Simulation summary

According to r2SCAN+rVV10, the magnesium mercury tin arsenide MgHgSn₂As₄ (space group I4̄) has an average volume per atom of 28 Å^3/atom.
At the r2SCAN+U level, the cadmium manganese indium oxide CdMn₇In₁₆O₃₂ (space group P4̄3m) shows an average volume per atom of 13 Å^3/atom.
According to r2SCAN+rVV10, the magnesium aluminum telluride MgAl₂Te₄ (space group R3̄m) has an average volume per atom of 31 Å^3/atom.
According to DFT (PBEsol), the iron telluride Fe₃Te (space group P4/nmm) has an average volume per atom of 15 Å^3/atom.
According to r2SCANh, the yttrium magnesium aluminum carbide YMg₅Al₉C₁₀ (space group Cm) has an average volume per atom of 12 Å^3/atom.
At the r2SCAN meta-GGA level, the copper silver beryllium boride Cu₅AgBe₃B (space group P4mm) shows an average volume per atom of 10 Å^3/atom.
According to r2SCAN+U, K2NiTiO4 (space group Pca21) has an average volume per atom of 16 Å^3/atom.
According to r2SCAN meta-GGA, the rubidium lutetium fluoride RbLuF₄ (space group P2₁/m) has an average volume per atom of 17 Å^3/atom.
According to HSE06+D3, the platinum tin sulfide PtSn₃S₈ (space group P2/m) has an average volume per atom of 21 Å^3/atom.
At the r2SCAN meta-GGA level, Cd1 Cs4 Mg2 Te8 Zn3 (space group C2) shows an average volume per atom of 37 Å^3/atom.
At the r2SCAN meta-GGA level, B2 Be2 O5 (space group Pna2₁) shows an average volume per atom of 7 Å^3/atom.
According to r2SCAN+rVV10, Sc2AsSe (space group R-3m) has an average volume per atom of 20 Å^3/atom.
According to r2SCAN meta-GGA, the strontium nickel oxide Sr₃Ni₂O₆ (space group I4/mmm) has an average volume per atom of 13 Å^3/atom.
At the r2SCAN+rVV10 level, C₈H₈Br (space group C222) shows an average volume per atom of 11 Å^3/atom.
According to r2SCAN0, zirconium(IV) oxide (space group C2/m) has an average volume per atom of 15 Å^3/atom. Experimentally, ZrO2 (P21/c) has a volume of 11.73 Å³/atom (298 K, diffraction).
According to r2SCAN+rVV10, CdSeS (space group P213) has an average volume per atom of 23 Å^3/atom.
At the r2SCAN meta-GGA level, the rhenium boride ReB (space group P6₃/mmc) shows an average volume per atom of 11 Å^3/atom.
According to r2SCAN+rVV10, LiGaSiAs2Te (space group Cc) has an average volume per atom of 24 Å^3/atom.
At the HSEsol level, Ga2 Ge1 Se1 (space group I4̄2d) shows an average volume per atom of 23 Å^3/atom.
According to r2SCAN+rVV10, HgGeS (space group P21/m) has an average volume per atom of 24 Å^3/atom.
According to HSE06 hybrid DFT, the calcium lanthanum aluminum oxide CaLa₂Al₂O₇ (space group I4/mmm) has an average volume per atom of 12 Å^3/atom.
According to r2SCAN+U, manganous fluoride (space group C2/m) has an average volume per atom of 12 Å^3/atom. In the lab, MnF2 (P42/mnm) shows a volume of 13.10 Å³/atom (diffraction).
According to r2SCAN meta-GGA, Mg₂Ni₉Ga₈ intermetallic (space group I4/m) has an average volume per atom of 13 Å^3/atom.
According to DFT (PBEsol), Po2 Te3 (space group R3̄m) has an average volume per atom of 33 Å^3/atom.